Computed values

At the r²SCAN+rVV10 level, ThInKCl₆ (space group P6̄, hexagonal) shows a heat of formation of -2.2 eV per atom.
At the r2SCAN level, KMgP7 (space group P31) shows a heat of formation of -0.3 eV per atom.
At the r²SCAN+rVV10 level, AgIn2MoS2 (space group P-6m2) shows a heat of formation of -0.4 eV per atom.
According to r2SCAN, Mo₄Bi₇YO₂₄ (space group P1, triclinic) has a heat of formation of -1.9 eV per atom.
According to r2SCAN, Rh₄Mo₅Mg₃ (space group P4/mmm, tetragonal) has a heat of formation of -0.2 eV per atom.
At the HSE06+D3 level, tungsten sulfoselenide (WSeS) (space group P3̄m1, trigonal) shows a heat of formation of -0.8 eV per atom.
At the r²SCAN+rVV10 level, CaFe2O4-type Co₂CaO₄ shows a heat of formation of -2.0 eV per atom.
At the r²SCAN+U level, manganese difluoride (MnF₂) (space group Pca2₁, orthorhombic) shows a heat of formation of -2.9 eV per atom. In the lab, MnF2 (P42/mnm) shows a formation enthalpy of -190 kcal/mol (298 K).
At the r2SCAN level, Mg3Zr4NbN8 (space group R-3m) shows a heat of formation of -1.6 eV per atom.
At the r2SCAN level, scandium monosulfide (ScS) (space group P6₃/mmc, hexagonal) shows a heat of formation of -2.1 eV per atom. Experiment gives ScS (NaCl type, Fm-3m) a formation enthalpy of -413 kJ/mol, or -2.14 eV/atom (298 K).
At the r²SCANh level, silicon carbide (SiC) (space group P6₂22, hexagonal) shows a heat of formation of 0.3 eV per atom. Measurements on SiC (phase not stated) find a formation enthalpy of -15 kcal/mol (298 K).
At the HSE06 level, CsInTeO₃BrCl (space group P2₁/c, monoclinic) shows a heat of formation of -1.4 eV per atom.
According to r2SCAN, Sn₄CuTi₂ (space group P4/mbm, tetragonal) has a heat of formation of -0.1 eV per atom.
At the r2SCAN level, Mo₃Hf₄K₂Si₃O₂₄ (space group C2, monoclinic) shows a heat of formation of -2.9 eV per atom.
According to r2SCAN, PbMgNa (space group P4/nmm, tetragonal) has a heat of formation of -0.2 eV per atom.
At the r2SCAN level, Sc8Sb2TeSeI8 (space group P2/m) shows a heat of formation of -1.4 eV per atom.
At the r²SCAN+rVV10 level, ZrMn₃Rb₄O₂F₁₀ (space group P4/mmm, tetragonal) shows a heat of formation of -3.1 eV per atom.
At the r²SCAN+rVV10 level, ZnBe4Te5 (space group I-4m2) shows a heat of formation of -0.5 eV per atom.
At the PBE0 level, ordered CsRb₁.₅Na₀.₅TaO₄ (space group R3, rhombohedral) shows a heat of formation of -2.2 eV per atom.
According to r²SCAN+rVV10, Re₃Mo₃InTe₈ (space group R3, rhombohedral) has a heat of formation of -0.2 eV per atom.
At the r²SCAN+rVV10 level, Pt₂PbTe₃ (space group P3̄m1, trigonal) shows a heat of formation of -0.4 eV per atom.
At the r²SCAN+rVV10 level, C₁₈H₅ (space group P2/m, monoclinic) shows a heat of formation of 0.0 eV per atom.
According to r2SCAN, TiSi₂O₃N₂ (space group Cmcm, orthorhombic) has a heat of formation of -2.1 eV per atom.
At the r²SCANh level, calcium manganate (CaMnO₃) (space group Pnma, orthorhombic) shows a heat of formation of -2.6 eV per atom. Experiment gives it a formation enthalpy of -1238 kJ/mol (powder).
At the r2SCAN level, Fe₂Ca₃O₇ (space group P2₁, monoclinic) shows a heat of formation of -2.4 eV per atom.
At the r2SCAN level, WHf₂B₆ (space group R3̄m, rhombohedral) shows a heat of formation of -0.7 eV per atom.
According to PBEsol, TiSiAs (space group P4/nmm, tetragonal) has a heat of formation of -0.7 eV per atom.
At the r2SCAN level, Nb₃Mg₂La₃O₁₄ (space group P1, triclinic) shows a heat of formation of -3.3 eV per atom.
At the r2SCAN level, BiLaS₃ (space group P2₁/c, monoclinic) shows a heat of formation of -1.4 eV per atom.
According to r2SCAN, Al₂Mo₃Ge₄ (space group C2, monoclinic) has a heat of formation of -0.2 eV per atom.
At the HSE06 level, CrB2P4 (space group P63/mmc) shows a heat of formation of -0.3 eV per atom.
At the r2SCAN level, Zr₇N₆F₂ (space group P3̄m1, trigonal) shows a heat of formation of -2.2 eV per atom.